Simulation summary

tetragonal ZnMgSi2P4 (I-4, tetragonal) was studied in G0W0@r2SCAN, with spin-orbit coupling where it matters, at 300 K, where its m*_DOS (electrons, G0W0) equals 0.39 m_e. Al2AsP (R3m) was studied in HSE06 hybrid DFT, where its calculated band-gap energy equals 2.0 eV. trigonal HgGeTe (P3m1, trigonal) was studied in G0W0@r2SCAN, where its G0W0 band narrowing at the Fermi level (r2SCAN starting point) equals -4 %, its r2SCAN+G0W0 occupied QP bandwidth equals 5.85 eV and its Z(EF) from r2SCAN-based G0W0 equals 0.736. orthorhombic palladium disulfide (Pbca, orthorhombic) was studied in HSE06 hybrid DFT, where its calculated band-gap energy equals 0.9 eV. When PdS2 (Pbca) is measured, the band gap is 0.7 eV. Within r2SCAN meta-GGA, triclinic SnCaGeO5 (P-1, triclinic) is found to have a mass per unit volume of 5.06 g cm⁻³, an energy above the convex hull of competing phases of -17 meV per atom and a crystal binding energy relative to isolated atoms of 5.23 eV atom⁻¹. Within r2SCAN+rVV10, Ga5As3Te3 (Pmm2) is found to have a phonon mean free path at 50% cumulative lattice thermal conductivity at 300 K (BTE, r2SCAN) of 42.6 nm and a four-phonon contribution to the total scattering rate of heat-carrying phonons at 300 K (BTE, r2SCAN) of 12.9 %. TiWSe (P4/nmm) was studied in r2SCAN meta-GGA, where its K0 equals 67 GPa. monoclinic Zn2Hg2Te3S (C2, monoclinic) was studied in r2SCAN+rVV10, where its aa component of the lattice thermal conductivity tensor at 300 K (BTE with r2SCAN force constants) equals 0.69 W m-1 K-1, its r2SCAN lattice thermal conductivity κL in the b direction at 300 K from the phonon Boltzmann equation equals 0.60 W m-1 K-1, its c-axis lattice thermal conductivity at 300 K from the Boltzmann transport equation with r2SCAN equals 0.79 W m-1 K-1, its phonon mean free path at 50% cumulative lattice thermal conductivity at 300 K (BTE, r2SCAN) equals 10.5 nm, its isotope-pure κph at T = 300 K, averaged over directions (BTE, r2SCAN) equals 0.68 W m-1 K-1 and its four-phonon contribution to the total scattering rate of heat-carrying phonons at 300 K (BTE, r2SCAN) equals 31.0 %. tetragonal Hg2GeSiP4 (I-4, tetragonal) was studied in TASK, where its TASK-calculated energy separation between the lowest direct gap and the fundamental gap equals 0.16 eV. Within r2SCAN meta-GGA, the (221) surface of Pr3In2Sn3 (Cmcm) is found to have a work function of 3.9 eV. Within Boltzmann equation in r2SCAN+rVV10, monoclinic Pb2OSe (P21/m, monoclinic) is found to have a r2SCAN BTE mode-averaged phonon linewidth normalized by frequency at 300 K of 3.60 %. Within r2SCAN+rVV10, with independent particles, tetragonal CuCa2N2 (I4/mmm, tetragonal) is found to have an extinction coefficient k of the film at 193 nm of 1.01 and a n (film, λ = 193 nm) of 1.96. Within r2SCAN, from the optical spectrum, tetragonal CoLaSiN (P4/nmm, tetragonal) is found to have a Drude plasma frequency of 3.41 eV. Within r2SCAN+rVV10, the (1 1 0) face of monoclinic Cu2SiS3 (Cc, monoclinic) is found to have an E_surf of 0.6 J/m^2. cubic NbTl3Se4 (I-43m, cubic) was studied in strained cells' levels (r2SCAN, without spin-orbit coupling), where its deformation potential constant for holes equals 2.2 eV. orthorhombic GaPdCa (Pnma, orthorhombic) was studied in r2SCAN meta-GGA, where its volume per atom equals 20 A^3/atom.